Q: What does PBEsol give for YTiNO₂ in I2₁2₁2₁?
A: The hole mass (harmonic mean over directions) is 0.857 m_e, the shear modulus (Hill average) is 100.0 GPa, the Young's modulus (Hill average) is 257.6 GPa, the Poisson's ratio (Hill average) is 0.288 and the longitudinal speed of sound in a polycrystal is 7.905 km/s.

Q: What does r²SCAN give for NiPt₂Te₆ in R-3?
A: The density of states within about 0.4 eV of the Fermi level is 0.425 states/eV per atom, the shear modulus (Hill average) is 23.60 GPa, the Young's modulus (Hill average) is 59.62 GPa, the highest zone-centre vibration of the computed cell is 212.5 cm⁻¹, the energy of mixing from PtTe2 and NiTe2 in the P-3m1 structure is 5.408 meV/atom and the Poisson's ratio (Hill average) is 0.263.

Q: What does vdW-DF-C09 give for W₄Rh in R-3m (fixed Nb₄Rh cell)?
A: The density of states within about 0.2 eV of the Fermi level is 1.254 states/eV per atom.

Q: What does PET-OMAD-S (machine-learned potential) give for CaLiScIn in F-43m?
A: The bulk modulus is 41 GPa.

Task: estimate the PBEsol result for ordered SnSe₁.₅S₀.₅ in C2 (remark: doubtful).
Answer: mean electronic relative permittivity 7.757 and long-wavelength refractive index (mean over directions) 2.785

Q: What does MACE-MPA-0 (machine-learned potential) give for PtCu₃Ag₂ in P-3m1?
A: The bulk modulus is 127 GPa.

Task: estimate the mBEEF result for ordered Ta₀.₄Nb₀.₆N in P-6m2.
Answer: density of states within about 0.2 eV of the Fermi level 0.062 states/eV per atom

Task: estimate the HSE06 result for HfZrPtSe₆ in P3m1.
Answer: theoretical band gap 0.6 eV

Q: What does r²SCAN give for Mo₂Cr₃Fe in R-3m (ε_[11-20] = +3%, uniaxial)?
A: The density of states within about 0.2 eV of the Fermi level is 1.388 states/eV per atom, the energy relative to the unstrained cell is 9.142 meV/atom and the uniaxial stress, positive in tension is 7.691 GPa.

Task: estimate the LAK result for WRuNi2 in I4/mmm.
Answer: energy of formation 0.1 eV/atom

Q: What does MACE-MPA-0 (machine-learned potential) give for Sc₃SeO₂ in Immm?
A: The energy of formation is -2.3 eV/atom.

Task: estimate the HSE06 result for Rb2MgGeTe4 in I-42m (-1.6% biaxial strain in the (100) plane).
Answer: theoretical band gap 1.6 eV

Task: estimate the vdW-DF-C09 result for Y2CuAu in Fm-3m.
Answer: volume 21 Å³/atom

Task: estimate the OFR2 result for MgTl₂O₂ in R-3m.
Answer: hole mass (harmonic mean over directions) 0.649 m_e

Task: estimate the r²SCAN result for InScAl₃N₅ in R3m (ε_[0001] = +2.4%, uniaxial).
Answer: volume 12 Å³/atom

Q: What does optB86b-vdW give for Cd₃Pt₄Cu in I4/mmm (remark: doubtful: it includes the strain energy of another functional's geometry)?
A: The energy of formation is -0.3 eV/atom.

Q: What does r²SCAN give for Li₄Rh₄PbSi₃ in I4mm?
A: The volume is 17 Å³/atom.

Q: What does PBEsol give for ordered Sn₀.₇₅Ge₀.₂₅S₂ in P1?
A: The mean electronic relative permittivity is 6.928 and the long-wavelength refractive index (mean over directions) is 2.632.

Task: estimate the PBEsol result for Ni₅GeSn in P4/mmm.
Answer: energy of formation -0.2 eV/atom

Q: What does r²SCAN give for Ba₂Au₂CoO₂Se₂ in I4/mmm (fixed Ba₂Ag₂CoO₂Se₂ cell) (remark: doubtful: a control may not isolate what it is meant to, or may not be quite as described)?
A: The lowest optical phonon at the zone centre (negative if imaginary) is -65.47 cm⁻¹.

Task: estimate the r²SCAN+rVV10 result for MgGa₂Se₄ in R-3m.
Answer: mean electron mass 0.14 m_e

Q: What does r²SCAN+D4 give for LaBiO₂S in P2₁/m?
A: The volume is 20 Å³/atom.

Task: estimate the r²SCAN+SOC result for SrCu₅ in F-43m.
Answer: volume 15 Å³/atom
Experiment gives SrCu5 (P6/mmm) a volume of 16.21 Å³/atom (diffraction).

Q: What does HSE06 give for Sr₂RuTlO₆ in Fm-3m (remark: not the ground state)?
A: The theoretical band gap is 1.8 eV.